* ordered Sn0.25Si0.75 (space group P-4m2, No. 115), constrained to the GeSi3 lattice: DFT (LDA) bulk elastic modulus 127 GPa
* cubic CaTiO3, P = 16 GPa: rigid-ion Morse (force field) atomic volume 10.6 Å^3/atom; vs expt.: CaTiO3 (Pnma) at ambient pressure: volume 11.17 Å³/atom (298 K, diffraction)
* In2GaPAs2 (space group P3m1, No. 156), under uniaxial strain of +2% in the [0001] direction: DFT (PBE) calculated band gap Eg 0.00 eV
* BaAl2HfO6 (space group R32): DFT (PBEsol) mh* (harmonic average over directions) 1.062 m0